monoclinic KTiTaO5 [P21/m] by r²SCAN -> ρ 4.82 g/cm³, cohesive energy E_c 6.51 eV per atom
RbBiZrS4 [P2/m] by r2SCAN+rVV10 -> ρ 4.06 g/cm³, energy above the lowest-energy combination of other phases 18 meV atom⁻¹, cohesive energy E_c 4.40 eV per atom
hexagonal AlTi4N3 [P63/mmc] by r²SCAN -> ρ 4.81 g/cm³, energy above the lowest-energy combination of other phases -24 meV atom⁻¹, cohesive energy E_c 6.23 eV per atom, DOS at the Fermi level 0.15 per eV per atom; vs experiment: density 4.7 g/cm³ (413 MAX phase)
tetragonal Cs2CoCl5 [P4/mmm] by r2SCANh -> r²SCANh bandgap E_g 1.66 eV, difference between the direct and fundamental band gaps (r2SCANh) 0.03 eV
cubic YThFe4 [F-43m] by r²SCAN -> ρ 8.92 g/cm³, energy above the lowest-energy combination of other phases 78 meV atom⁻¹, cohesive energy E_c 4.72 eV per atom, DOS at the Fermi level 0.94 per eV per atom
cubic Rh3AgZn4 [Im-3m] by r²SCAN -> shear modulus 75 GPa, Young's modulus 197 GPa
rhombohedral AuCrS2 [R-3m] by r²SCAN -> E_form -0.76 eV per atom
rhombohedral BiMnO3 [R-3] by HSE -> total magnetic moment per atom 0.80 Bohr magnetons per atom; vs experiment: BiMnO3 (monoclinic distorted perovskite, C2/c): saturation moment per atom 0.784 μB (magnetization)
monoclinic LiFe2(PO4)2 [Cm] by r2SCAN+U -> relative volume increase over the lattice with all lithium extracted 4.4 %, average voltage for full Li extraction 3.31 V, average Li binding energy 3.31 eV per atom, average deinsertion voltage V_av (100% of Li removed) 3.31 V
monoclinic Li2FeF6 [C2/m] by r2SCAN+U -> volume per atom 9.9 A^3/atom
rhombohedral Fe3Co2 [R-3m] by r²SCAN -> E_form -0.19 eV per atom
orthorhombic Sr2GeN2 [Imm2] by a learned potential, on a structure that the potential relaxed and DFT didn't -> MLIP-relaxed volume (no DFT relaxation) 19.46 A^3/atom, MLIP formation energy (MLIP-relaxed structure, no DFT relaxation) -0.594 eV per atom, MLIP energy above competing phases (MLIP-relaxed structure, no DFT relaxation) 172 meV atom⁻¹; vs experiment: Sr2GeN2 (P42/mbc): volume 18.74 Å³/atom (diffraction)